Calculated properties

In experiments on BiK3 (Na3Bi type, P63/mmc), the formation enthalpy is -54.1 kcal/mol (298 K). cubic BiK3 was studied in r2SCAN, where its formation energy per atom equals -0.50 eV/atom.
Within r2SCAN+rVV10, RuK2F6 in No. 12 is found to have a formation energy per atom of -2.63 eV/atom.
Within PBE, PbSiF6 in I-4 is found to have a formation energy per atom of -2.86 eV/atom.
TiTl2Br6 in No. 87 was studied in HSE06, where its computed minimum direct band gap equals 2.49 eV.
Al8Fe4Lu in No. 139 was studied in PBE, where its formation energy per atom equals -0.42 eV/atom.
IrNi3GdB in No. 21 was studied in r2SCAN, where its net spin moment equals 1.14 μB per atom.
K6Au3Bi in Fm-3m was studied in r2SCAN, where its net spin moment equals 0.00 μB per atom.
LaYbO3 in Pnma was studied in r2SCAN, where its formation energy per atom equals -3.58 eV/atom.
BiMnLi in No. 129 was studied in HSE06, where its computed electronic band gap equals 0.88 eV.
C4H10O3Se3 in No. 1 was studied in r2SCAN+D3, where its calculated density equals 2.37 g/cm3.
Within HSE06, Cs2TlSbCl6 in R-3 is found to have a computed minimum direct band gap of 2.40 eV.
As measured, MnSO4 (Cmcm) has a volume of 12.09 Å³/atom (diffraction). Within r2SCAN, α-MnSO4 is found to have a volume of 12.1 A^3/atom.
Within PBE, Pt2LaBa in No. 225 is found to have a formation energy per atom of -0.83 eV/atom.
In the lab, NiSrO2 (Cmcm) shows a volume of 14.34 Å³/atom (diffraction). NiSrO2 in No. 63 was studied in HSE06, where its volume equals 13.8 A^3/atom.
Within r2SCAN+U, Fe3CoBaO7 in No. 1 is found to have a formation energy per atom of -1.85 eV/atom.
When MoPb2O5 (C2/m) is measured, the volume is 16.98 Å³/atom (diffraction). MoPb2O5 in No. 12 was studied in PBE, where its volume equals 18.6 A^3/atom.